L12 ScAl3 was studied in CHGNet 0.3.0 (machine-learned potential), where its volume per atom equals 17.4 A^3/atom.

Within PBEsol, PtS (P42/mmc) is found to have a volume per atom of 18.3 A^3/atom. Experimentally, PtS (P42/mmc) has a volume of 18.36 Å³/atom (diffraction).

Within LDA, cubic Li3Sb (Fm-3m) (+1.6% biaxial strain parallel to (001)) is found to have a volume per atom of 16.7 A^3/atom. Experimentally, unstrained Li3Sb (Fm-3m) has a volume of 17.75 Å³/atom (diffraction).

Within GFN1-xTB (tight binding), wurtzite InN (P63mc) (ε_[0001] = -0.5%, uniaxial) is found to have a volume per atom of 17.4 A^3/atom. Measurements on unstrained InN (P63mc) find a volume of 15.39 Å³/atom (diffraction).

Within SevenNet-0 (machine-learned potential), zinc-blende ZnSe (-2.4% biaxial strain parallel to (001)) is found to have a volume per atom of 23.2 A^3/atom. In experiments on unstrained ZnSe (F-43m), the volume is 22.76 Å³/atom (diffraction).

Within LDA, spinel ZnAl2Se4 is found to have a volume per atom of 20.6 A^3/atom. When ZnAl2Se4 (I-4) is measured, the volume is 23.58 Å³/atom (diffraction).

GaAl2P2As (P3m1) (+3% biaxial strain in the (0001) plane) was studied in PBEsol+D3(BJ), where its volume per atom equals 21.7 A^3/atom.

Within PBEsol, tetragonal Ga2ScInN4 (P4mm) is found to have a volume per atom of 10.8 A^3/atom.

zinc-blende AlP (F-43m) (-1% uniaxial strain along [111]) was studied in PET-OMAD-S (machine-learned potential), where its volume per atom equals 20.4 A^3/atom.

tetragonal CuTlSe2 (I-42d) was studied in PET-OMAD-S (machine-learned potential), where its volume per atom equals 25.1 A^3/atom. When it is measured, the volume is 24.81 Å³/atom (diffraction).

Within AM05, omega-phase Hf is found to have a volume per atom of 21.3 A^3/atom. When Hf (P63/mmc) is measured, the volume is 22.35 Å³/atom (diffraction).

rock-salt ScSe (Fm-3m) was studied in PET-OMat-S (machine-learned potential), where its volume per atom equals 20.6 A^3/atom. In experiments on ScSe (Fm-3m), the volume is 20.09 Å³/atom (diffraction).